First-principles data

HISS+SOC gives trigonal CsRbLiInH6 [P3m1] (-0.8% (0001) biaxial strain) a calculated smallest direct gap of 3.128 eV.

GGA-PBEsol gives cubic LiCa4B3N6 [Im-3m] (remark: without LO-TO splitting) a top optical phonon of 1735 cm⁻¹.

rVV10+SOC predicts that WV2S6 [R-3] has a density of states within about 0.2 eV of the Fermi level of 0.666 states/eV per atom.

GGA-PBEsol predicts that cubic SrPbAlNbO6 [F-43m] has a shear modulus (Hill average) of 103.7 GPa, a Young's modulus (Hill average) of 261.6 GPa, a highest zone-centre vibration of the computed cell of 821.2 cm⁻¹, a Poisson's ratio (Hill average) of 0.262, a longitudinal speed of sound in a polycrystal of 6.699 km/s and a transverse speed of sound in a polycrystal of 3.805 km/s.

GGA-PBEsol predicts that CdLuNO [Pmma] has a volume of 15.0 Å³ per atom.

r2SCAN meta-GGA predicts that orthorhombic CsHO [Cmc21] (-1.5% (001) biaxial strain) has a static permittivity of 11.3.

r²SCAN+rVV10 predicts that rhombohedral MgTe [R-3m] has a volume of 33.1 Å³ per atom. When MgTe (P63mc) is measured, the volume is 33.00 Å³/atom (diffraction).

PET-OMat-S (machine-learned potential) gives Mg6HgS6Se [R3m] a lowest optical phonon at the zone centre (negative if imaginary) of 23.57 cm⁻¹.

r2SCAN meta-GGA gives monoclinic ordered GeS0.75Te0.25 [C2/m] a density of 4.953 g/cm³, a mean distance to the nearest neighbour of 2.641 Å, a lattice constant a of 13.18 Å, a lattice constant b of 3.922 Å, a lattice constant c of 6.744 Å and a β of the conventional cell of 98.48 °.

OFR2 gives cubic Au4InPd7 [P-43m] (remark: doubtful: the cell and its end members may not have kept one structure) an energy of mixing from AuIn2 and AuPd2 in the Fm-3m structure of -115.5 meV/atom.

r2SCAN meta-GGA predicts that triclinic Mg2Au4Se5S3 [P1] has a volume of 21.3 Å³ per atom.

r²SCAN+D3(BJ)-ATM predicts that rhombohedral AgLiSn2Br6 [R3] has a static permittivity of 18.2.